Calculated properties

B2 NiMn, (110) facet, film thickness 10.3 Å / vdW-DF-cx / magnetic moment per atom 2.1 μB/atom
VMoN2 (space group P63/mmc), (10-10) facet, film thickness 7.3 Å / PBE / surface energy σ 2.5 J/m²
Mo2SeTe3 (space group P21/m), neutral Se vacancy, 24-atom cell, from the pure elements / rev-vdW-DF2 / E_form 3.3 eV
Ba2F2ClI (space group P4mm) / r2SCAN / ω_max(Γ) of the simulation cell 308.7 cm⁻¹
CaHgGeSe3 (space group P-6), aluminum substitutional on germanium, 1 in every 6 substituted / MACE-MPA-0 (machine-learned potential) / substitution energy -1.5 eV
ordered MgSe0.75Te0.25 (space group Cm) / PBEsol / minimum interatomic distance 2.564 Å
Ti (space group Fm-3m), (110) surface, 5.7 Å film / PBEsol / surface energy σ 2.1 J/m²; vs observed: Ti (P63/mmc): mean surface energy = 1.7 J/m²
Tl5RbCl5Br (space group Pmmm), neutral vacant chlorine site (site 1 of 3), 24-atom simulation cell, with respect to the elemental phases / r2SCAN (remark: doubtful: it includes the strain energy of another functional's geometry) / E_form 3.6 eV
ordered InSe0.5S0.5, antimony substitutional on selenium in a sheet, doped with 11.1% antimony, biaxially strained in-plane by -1.2% / HSEsol / theoretical widest band gap in the vicinity of the Fermi level 1.406 eV / theoretical energy gap between occupied and unoccupied states 0.115 eV / cell spin magnetic moment 1 μ_B / largest local spin magnetic moment μ_spin 0.260 μ_B
SrSiN2 (space group P21/c) / PET-OMat-S+D3(BJ) (machine-learned potential) / atomic volume 14 Å³/atom; vs observed: volume = 13.71 Å³/atom (150 K, diffraction)
1T-tantalum(IV) selenide (space group P-3m1), with -3% equibiaxial strain applied parallel to (0001) / PBE+D3(BJ) / unit-cell parameter a 3.337 Å / cell parameter along the c axis 6.254 Å; vs observed: unstrained TaSe2 (1T, P-3m1): a = 3.477, c = 6.263 Å
ScAlAs2 (space group R-3m), tin substitutional on aluminum, 1 in every 7 substituted / vdW-DF / N(E) within ~0.4 eV of E_F 0.255 states/eV per atom
yttrium orthoniobate (YNbO4) (space group P21), (100) facet, film thickness 5.1 Å / PBE / electron affinity (EA) 4.1 eV
Li3InGa (space group R3m), (11-20) surface, 4.6 Å film / RPBE / work function 3.1 eV
r-TiAl2, (001) facet, film thickness 6.0 Å / PBEsol / work function 4.3 eV
ordered In0.6Ga0.4Te0.6Se0.4 (space group C2/m) / PET-MAD-S 1.6 (machine-learned potential) / compression modulus 45 GPa
SrCaGe (space group Pnma), (001) surface, 4.6 Å film / PBEsol+D3(BJ) / VBM depth below vacuum 1.1 eV
TaMoGe2Si2 (space group C2/m), (100) surface, 4.1 Å film / PBEsol / average nearest-neighbor distance 2.536 Å / height difference between the highest and lowest nuclei in the film 3.034 Å / minimum interatomic distance 2.501 Å
VTaO4 (space group Cmmm) / r2SCAN / N(E) within ~0.2 eV of E_F 0.341 states/eV per atom / spin polarisation of the electronic states near the Fermi level 96.95 % / largest local spin magnetic moment μ_spin 1.479 μ_B
ditantalum pentoxide (Ta2O5) (space group Pmmn), (010) facet, film thickness 19.5 Å / r2SCAN (remark: doubtful: it includes the strain energy of another functional's geometry) / surface energy σ 0.8 J/m²
dibismuth tritelluride (Bi2Te3) (space group R-3m) / HSE06+D3(BJ) / theoretical lowest direct band-gap energy E_dir 0.552 eV; vs observed: smallest direct gap = 0.18 eV
Si3C (space group R3m), (11-20) facet, film thickness 9.9 Å / r2SCAN / N(E) within ~0.2 eV of E_F 0.207 states/eV per atom
titanium orthosilicate (TiSiO4) (space group P2), indium substitutional on titanium (site 2 of 2), 1 in every 6 substituted / PBE / theoretical widest band gap in the vicinity of the Fermi level 3.637 eV / theoretical energy gap between occupied and unoccupied states 0.000 eV
GeSb2Te4 (space group R-3m), In substituting for Ge, 1 in 4 / PET-MAD-S 1.6 (machine-learned potential) / substitution energy -1.0 eV